DFT results

crystal & space group & case & theory & remark & result & observed \\
\hline
tetragonal bismuth oxybromide & - & - & vdW-DF2 & - & V/N 24 Å³ per atom & volume = 20.64 Å³/atom (diffraction) \\
hcp titanium & - & +2.25% shear strain between [0001] and [11-20] & r²SCAN & doubtful: the average over energy may be far from the value at the Fermi level itself, and can even change the other way & D(E) averaged from about 0.2 eV below to about 0.2 eV above EF 0.945 states/eV per atom & - \\
Al4Co3 & I4/mmm & - & GGA-PBEsol & - & V/N 12 Å³ per atom & - \\
zircon-type hafnium silicate & - & +0.5% uniaxial strain along [001] & HSE & doubtful: two programs disagree under PBEsol & electron band mass 2.90 m_e & - \\
Cd4Te3Se & P-43m & - & B3LYP & - & calculated minimum direct band gap 1.670 eV & - \\
SrBaCs2Te2F2 & P4mm & at 6 GPa & r²SCAN & - & V/N 28 Å³ per atom & - \\
Dy2MgS3 & P-3m1 & - & r²SCAN & - & magnetization M 1.5 μB per atom & - \\
Fe2CoNi & P4/mmm & -1.5% biaxial strain in the (110) plane & GGA-PBEsol & doubtful & E(ε) − E(0) 6.605 meV atom⁻¹ & - \\
β-krypton difluoride & - & - & HSE06+D3 & without LO-TO splitting & highest-frequency Γ mode without LO–TO splitting 552 cm⁻¹ & - \\
C7H7NO2Se4 & P2_1/c & - & r2SCAN+D3(BJ) & - & V/N 13 Å³ per atom & - \\
TiCo6Si4 & P-6m2 & at 8 GPa & r²SCAN & - & V/N 11 Å³ per atom & - \\
ScInSe2 & P4/mmm & - & optPBE-vdW & - & calculated energy band gap 0.0 eV & - \\